At the HSE06 hybrid DFT level, Ga6PAs5 [P3m1] shows a calculated band gap Eg of 1.47 eV.
According to DFT (PBEsol), vanadium monosulfide [P6̄m2, hexagonal] (on the lattice of TiS) has an average DOS within approximately ±0.2 eV of the Fermi level of 0.876 states/eV per atom, a mean Fermi speed of 3.105 10⁵ m/s, an isotropically averaged Drude plasma energy of 4.228 eV, an unscreened plasma energy in the basal plane of 3.789 eV, a c-axis Drude plasma frequency of 4.991 eV and a direction-averaged ρλ of 9.698 10⁻¹⁶ Ω m².
In experiments on ZnSe (F-43m), the band gap is 2.7 eV (p-type). At the r2SCAN+D4 level, ZnSe [R3m] shows a calculated direct band gap of 1.957 eV.
According to DFT (PBEsol), Ti₂CoAl₃ [R3̄m, rhombohedral] (at 2 GPa) has an average DOS within approximately ±0.2 eV of the Fermi level of 1.029 states/eV per atom.
At the r2SCAN meta-GGA level, ordered In₀.₅Ga₀.₅P₀.₅As₀.₅ [P3m1, trigonal] (-1.6% biaxial strain in the (10-10) plane) (remark: without LO-TO splitting) shows a highest phonon wavenumber at q = 0 (without LO–TO splitting) of 375 cm-1.
According to rVV10, ordered GaSe₀.₇₅S₀.₂₅ [Cm, monoclinic] has a ΔHf of -0.60 eV/atom.
According to r2SCAN+D3(BJ), TiSnS₂Se₂ [P1, triclinic] has an average DOS within approximately ±0.4 eV of the Fermi level of 0.202 states/eV per atom and a highest zone-center phonon frequency of the computed cell of 353.7 cm-1.
At the HSE06 hybrid DFT level, CaPdAl₆ [P4/mmm, tetragonal] (-1.6% biaxial strain in the (001) plane) shows a calculated band gap Eg of 0.00 eV.
At the LDA (VWN) level, MoVSe₄ [P6̄m2, hexagonal] shows a net magnetic moment μ of 0.12 μB per atom.
According to MACE-MPA-0+D3(BJ) (machine-learned potential), Be2LiGaSe4 [I-42m] has a bulk modulus B of 64 GPa.
According to LDA+U, Sr4TiSnO8 [C2/m] has a volume per atom of 13.6 Å^3/atom.
At the SevenNet-l3i5 (machine-learned potential) level, Ca₂PdO₄ [Cmmm, orthorhombic] shows a bulk modulus B of 94 GPa.
At the HSE06 hybrid DFT level, RbKCdO₂ [I4mm, tetragonal] shows a calculated band gap Eg of 3.04 eV.
At the r2SCAN meta-GGA level, CsMgBeCl₅ [P1, triclinic] shows a bulk modulus B of 10 GPa.
When unstrained SnS (Pnma) is measured, the volume is 24.31 Å³/atom (diffraction). At the DFT (PBEsol) level, alpha-tin(II) sulfide (-1.2% biaxial strain in the (010) plane) (remark: doubtful: it relaxed to a cell whose proportions differ from the given one's by over 8%) shows a volume per atom of 23.0 Å^3/atom.
At the r2SCAN-L level, MnZnSi [P4/nmm, tetragonal] (remark: not the ground state) shows a net magnetic moment μ of 0.63 μB per atom.